Crystal; Symmetry; Functional; Result; measured
TlAuS2; P4/mbm; HSE06 hybrid DFT; computed min. direct gap 1.28 eV; -
HfV3O9; Ama2; HSE06 hybrid DFT; "computed min. direct gap 2.48 eV; crystallographic density Dx 3.17 g/cc; ΔE vs. competing phases 62 meV/atom"; -
BaCa2Cl6; P-31m; HSE06 hybrid DFT; "computed min. direct gap 7.01 eV; bandgap calculated with spin–orbit coupling (SOC) 6.99 eV"; -
Ba2YNbO6; Fm-3m; HSE06 hybrid DFT; "computed min. direct gap 4.50 eV; bandgap calculated with spin–orbit coupling (SOC) 4.48 eV"; band gap 3.8 eV (powder, diffuse reflectance)